Simulation summary

When Ba3Be3AsP2H3 in R3 is calculated with revTPSS, the formation enthalpy is -0.76 eV per atom.
When CsRbRuCl₄Br₂ in I4̄m2 is calculated with r2SCAN, the formation enthalpy is -1.45 eV per atom.
We ran HSE06 on AgAlSe2 in Pna21 and found that its formation enthalpy is -0.77 eV per atom.
When Mg₂ZrIr₃ in Cmmm is calculated with r2SCAN, the formation enthalpy is -0.70 eV per atom.
We ran r2SCAN on FeCoPt4Ni3 in Cm (remark: doubtful: it includes the strain energy of another functional's geometry) and found that its formation enthalpy is -0.17 eV per atom.
We ran MS-B86bl on Ca2RuGa3 in P63/mmc (remark: doubtful: it includes the strain energy of another functional's geometry) and found that its formation enthalpy is -0.44 eV per atom.
When a sheet of NbGeTe4 in Cmc21 (1 layer) is calculated with r2SCAN+D3(BJ), the formation enthalpy is -0.18 eV per atom.
We ran SevenNet-0 (machine-learned potential) on Sc₆SiTe₅ in C2/m and found that its formation enthalpy is -1.19 eV per atom.
When AgAuAl₂O₄ in C2/m is calculated with PBEsol, the formation enthalpy is -2.03 eV per atom.
We ran WC on AuCu4MgZn3 in Fmm2 (remark: doubtful: it includes the strain energy of another functional's geometry) and found that its formation enthalpy is -0.14 eV per atom.
When Rh₃NiZn₄ in P4/mmm is calculated with LDA, the formation enthalpy is -0.36 eV per atom.
We ran PET-OMAD-S (machine-learned potential) on AgSn4Se5 in I4/m and found that its formation enthalpy is -0.38 eV per atom.
When Rb₂K₂BeAs₂ in R3̄m is calculated with HSE06, the formation enthalpy is -0.46 eV per atom.
We ran PET-OMat-S (machine-learned potential) on Ca₂Pd₃Bi in R3̄m and found that its formation enthalpy is -0.65 eV per atom.
When Y₃PtZn₂ in P3̄m1 is calculated with r2SCAN, the formation enthalpy is -0.72 eV per atom.
When In4AlAs3Sb2 in Cm is calculated with r2SCAN+D4 (remark: doubtful: it includes the strain energy of another functional's geometry), the formation enthalpy is -0.32 eV per atom.
We ran r2SCAN on anti-CdI2-type CTa₂ and found that its formation enthalpy is -0.72 eV per atom. In the lab, it shows a formation enthalpy of -200 kJ/mol (give or take 0.033, derived from data at 1,740 to 1,900 K, at 298 K, from equilibrium pressures of CO).
We ran HSE06 on FeGe₃ in P1̄ (remark: doubtful: it includes the strain energy of another functional's geometry) and found that its formation enthalpy is 0.40 eV per atom.
When La₆AlSb₂ in P6̄2m is calculated with PBEsol, the formation enthalpy is -0.67 eV per atom.
When Bi₄MoWO₁₂ in C2 is calculated with SCAN (remark: doubtful: it includes the strain energy of another functional's geometry), the formation enthalpy is -1.77 eV per atom.
When ZrPtS3Te in P3m1 is calculated with rVV10, the formation enthalpy is -1.00 eV per atom.
We ran r2SCAN on Ba2CuO4 in I4/mmm and found that its formation enthalpy is -1.94 eV per atom.
We ran PBEsol on SrPt₂Zn₄ in P4₂/mnm and found that its formation enthalpy is -0.55 eV per atom.
When BaAl₂O₄ in C2 is calculated with GAM, the formation enthalpy is -2.59 eV per atom. Experiment gives BaAl2O4 (P63) a formation enthalpy of -557.88 kcal/mol (298 K).